Calculated properties

With r2SCAN meta-GGA, we obtain for Mo3Ru2Al [P4/mmm, no. 123] a cell volume per atom of 14.7 Å^3/atom.

With DFT (PBEsol), we obtain for A15 trivanadium silicide a cell volume per atom of 12.6 Å^3/atom. In the lab, it shows a volume of 13.30 Å³/atom (diffraction).

Calculations on stolzite (PWO) with DFT-LDA yield a cell volume per atom of 14.2 Å^3/atom. Measurements on PbWO4 (I41/a) find a volume of 14.99 Å³/atom (290 K, diffraction).

Calculations on β1-Cu3Al with DFT (PBEsol) yield a cell volume per atom of 12.0 Å^3/atom.

With DFT (PBEsol), we obtain for zinc(II) oxide [F-43m, no. 216] a cell volume per atom of 11.8 Å^3/atom. In the lab, ZnO (P63mc) shows a volume of 11.90 Å³/atom (293 K, diffraction).

With DFT-LDA, we obtain for ordered Ga0.5Al0.5P [P-4m2, no. 115] (+1.2% biaxial strain in the (110) plane) a cell volume per atom of 20.1 Å^3/atom.

Calculations on AlB2N3 [I-4m2] (-0.5% biaxial strain in the (100) plane) with PET-OMat-S (machine-learned potential) yield a cell volume per atom of 7.3 Å^3/atom.

With PET-OMat-S (machine-learned potential), we obtain for rock-salt SrO [Fm-3m] a cell volume per atom of 17.6 Å^3/atom. Measurements on SrO (Fm-3m) find a volume of 17.01 Å³/atom (diffraction).